First-principles data

| Crystal | Space group | Method | Volume [Å^3/atom] | experiment |
|---|---|---|---|---|
| θ-Ga2Cu | P4/mmm | DFT-PBE | 17.2 | volume 15.59 Å³/atom (diffraction) |